Benchmark for (SF3)(BF4) (Pnma)

Volume
- experiment: 13.77 Å³/atom (diffraction)
- calculated, HSE06+D3: 13.64 Å³/atom
- calculated, rev-vdW-DF2: 13.22 Å³/atom
- calculated, optB86b-vdW: 12.89 Å³/atom
- calculated, r²SCAN+rVV10: 12.31 Å³/atom
- calculated, r2SCAN: 13.32 Å³/atom